Simulation summary

GaO₄Ta (C2/m) (with the lattice vectors of InTaO₄) was studied in AK13, where its computed bandgap equals 4.2 eV. Experiment gives unstrained GaO4Ta (P2/c) a band gap of 4.61 eV (powder, diffuse reflectance).